rev-vdW-DF2 predicts that a freestanding sheet of tetragonal calcium hydride iodide (CaHI) (P4/nmm) (layer count 3) has a calculated lowest direct bandgap of 3.576 eV. DFT (r2SCAN) predicts that the (101̄0) face of rhombohedral potassium azide (KN₃) (R3̄m) (thickness t = 10.7 Å) has a calculated lowest direct bandgap of 2.563 eV. hybrid DFT (HSE06) predicts that monoclinic bismuth orthoborate (BiBO₃) (P2₁/c) has a calculated lowest direct bandgap of 4.407 eV. hybrid DFT (HSE06) gives the (001) surface of PbSeO4 (P21/c) (10.5 Å film) a calculated lowest direct bandgap of 5.124 eV. Experiment gives bulk PbSeO4 (P21/c) a band gap of 4.3 eV (powder, diffuse reflectance). rVV10 predicts that rhombohedral Li₂TeI₆ (R3̄) has a calculated lowest direct bandgap of 1.701 eV. DFT-LDA predicts that a sheet of Mo3S3SeTe2 (Cm) (1 layer) has a calculated lowest direct bandgap of 1.509 eV. DFT (PBEsol) gives the (100) face of orthorhombic CdZn₂Te₃ (Cmc2₁) (thickness t = 13.1 Å) a calculated lowest direct bandgap of 1.700 eV. HSEsol gives trigonal CdHg₂ZnS₄ (P3m1) a calculated lowest direct bandgap of 1.034 eV.